GeLi₃ (Immm) by GGA-PBEsol (remark: doubtful) => a-axis length 4.380 Å, lattice constant b 4.382 Å, average nearest-neighbor distance 2.685 Å, avg. distance from Ge to its 8 NNs 2.685 Å
B20 CoSi (P2₁3), Fe_Si defect, 1 in 16 by r²SCAN => a-axis length 4.396 Å, average distance from the dopant site to its 13 nearest neighbors 2.537 Å, volume change per atom 0.872 %
CuNb₁₁O₁₂ (I4/mmm) by GGA-PBEsol => a-axis length 8.398 Å, unit-cell edge length c 8.284 Å
CuFePdPt (I4̄m2) by r²SCAN => a-axis length 3.952 Å, unit-cell edge length c 6.958 Å
GaIn₆ (C2/m) by GGA-PBEsol => a-axis length 10.51 Å, lattice constant b 4.801 Å, unit-cell edge length c 6.813 Å
CdRaSb₂Sr (Cmc2₁), Te_Sb defect (8-fold site), 1 in 12 by r²SCAN => a-axis length 4.945 Å, lattice constant b 19.10 Å, unit-cell edge length c 7.839 Å, average distance from the dopant site to its 8 nearest neighbors 3.470 Å, volume change per atom 0.302 %
AlIrMnNb (F4̄3m), Ga_Al defect, 25% Ga by r²SCAN => a-axis length 6.088 Å, average distance from the dopant site to its 8 nearest neighbors 2.644 Å, volume change per atom 0.067 %
Ba₃Ge₂NiO₈ (P3̄m1) by r²SCAN => a-axis length 5.699 Å, unit-cell edge length c 7.381 Å
Mo₅Nb₂Ta (Fmmm) by r²SCAN => a-axis length 6.399 Å, lattice constant b 6.405 Å, unit-cell edge length c 12.81 Å, density 10.71 g/cm³, average nearest-neighbor distance 2.766 Å, avg. distance from Nb to its 8 NNs 2.782 Å
cubic SnTe, Ge_Te defect, 1 in 16 by r²SCAN => a-axis length 6.315 Å, average distance from the dopant site to its 6 nearest neighbors 2.926 Å, volume change per atom -2.609 %
LaSc₂Zn (P4/mmm), Lu_Sc defect, 1 in 16 by r²SCAN => a-axis length 3.382 Å, unit-cell edge length c 8.700 Å, average distance from the dopant site to its 13 nearest neighbors 3.329 Å, volume change per atom 0.602 %
Bi₂O₁₂S₃ (C2/c) by GGA-PBEsol => a-axis length 17.40 Å, lattice constant b 6.813 Å, unit-cell edge length c 8.295 Å, conventional unit-cell parameter β 101.8 deg [measured: a = 17.338, b = 6.778, c = 8.31 Å (X-ray powder diffraction, on the paper's own axes)]
Au3CuIn, (100) film, about 8 Å thick (on the ordered crystal's own axes) by GGA-PBEsol => a-axis length 5.497 Å, lattice constant b 7.823 Å, average nearest-neighbor distance 2.644 Å, vertical height h between the lowest and highest atoms 6.341 Å
InSb2Se (R3m) by r2SCAN+D3(BJ) => a-axis length 4.098 Å, unit-cell edge length c 23.62 Å, density 6.341 g/cm³, average nearest-neighbor distance 2.797 Å, average interlayer spacing 7.875 Å
LaFeO3 (Pnma), As substituting for O (5-fold site), 1 in 24 by GGA-PBEsol => a-axis length 5.440 Å, lattice constant b 7.849 Å, unit-cell edge length c 5.475 Å, average distance from the dopant site to its 2 nearest neighbors 2.202 Å, volume change per atom 5.023 %
BaIn₄Ir (Pmma), Hg_In defect (next to 2 Ir), 1 in 16 by r²SCAN => a-axis length 8.732 Å, lattice constant b 4.385 Å, unit-cell edge length c 8.042 Å, average distance from the dopant site to its 2 nearest neighbors 2.702 Å, volume change per atom -0.026 %
Co₇Fe₄Pt₃ (P4mm), Ag_Fe defect (site 1 of 4), 25% Ag by r²SCAN (remark: doubtful) => a-axis length 2.767 Å, unit-cell edge length c 23.16 Å, volume change per atom 3.736 %
Pt2Te3 (R-3m) by r²SCAN => a-axis length 4.024 Å, unit-cell edge length c 53.06 Å [measured: a = 4.003, c = 50.89 Å (rhombohedral, hexagonal axes)]
Ga₂MnZn (P4/mmm) by GGA-PBEsol => a-axis length 3.861 Å, unit-cell edge length c 3.724 Å
CN₂Ti₃ (P4/nmm) by r²SCAN => a-axis length 3.013 Å, unit-cell edge length c 12.81 Å, density 5.245 g/cm³, average nearest-neighbor distance 2.112 Å, minimum interatomic distance 2.098 Å
NbCoCu (Amm2), Ir substituting for Co (6-fold site), 1 in 12 by r²SCAN => a-axis length 8.015 Å, lattice constant b 4.769 Å, unit-cell edge length c 8.461 Å, average distance from the dopant site to its 6 nearest neighbors 2.510 Å, volume change per atom 0.920 %
CsAuTe2Se (C2/c) by r²SCAN => a-axis length 6.958 Å, lattice constant b 13.66 Å, unit-cell edge length c 8.271 Å
RbSb (P2₁/c) by HSE => a-axis length 7.504 Å, lattice constant b 7.203 Å, unit-cell edge length c 13.99 Å [measured: a = 7.357, b = 7.134, c = 13.793 Å (293 K, X-ray diffraction, on the paper's own axes)]
2H-CSi, Ge_Si defect, 1 in 24 by r²SCAN => a-axis length 3.080 Å, unit-cell edge length c 5.058 Å, average distance from the dopant site to its 4 nearest neighbors 1.958 Å, volume change per atom 0.614 %